Simulation summary

When Sr(NO2)2 (phase not stated) is measured, the density is 2.8 g/cm³ (298 K). HSE06 predicts that Sr(NO2)2 (space group P-1) has a theoretical Eg^dir of 4.55 eV, a mass density of 2.44 g/cm^3 and a ΔE vs. competing phases of 152 meV per atom. Measurements on Tl2Hg3Se4 (C2/c) find an optical gap of 1.57 eV (at an unstated temperature). HSE06 gives Tl2Hg3Se4 (space group C2/c) a theoretical energy band gap of 1.91 eV. r²SCAN predicts that GdMgIn (space group P63/mmc) has a cell volume per atom of 25.5 A^3/atom. r²SCAN predicts that Sc3Pd3GeAs2 (space group P-62m) has an incompressibility of 131 GPa. r²SCAN predicts that LiScCl3 (space group Fddd) has a mass density of 2.51 g/cm^3, a cohesive energy (E_coh) of 3.98 eV/atom and a density of states at the Fermi level of 0.065 per eV per atom. r²SCAN predicts that Sc2RuHg3 (space group P4/mmm) has a ΔHf of -0.39 eV/atom. r2SCAN+rVV10 gives Cs2KAg3P2 (space group R-3m) a ΔHf of -0.35 eV/atom. r2SCAN+rVV10 gives Na3InCl6 (space group Cmcm) a total magnetic moment per atom of 0.00 Bohr magnetons per atom. PBE predicts that Ba2V5O9 (space group P4/mmm) (nonmagnetic calculation) has a ΔHf of -2.45 eV/atom. PBE gives Nb6Si2B (space group P-62m) a cell volume per atom of 15.7 A^3/atom. r²SCAN predicts that SbBO4 (space group Cmcm) has a theoretical energy band gap of 1.74 eV. PBE predicts that SrBe2F6 (space group I4/mcm) has a total magnetic moment per atom of 0.00 Bohr magnetons per atom.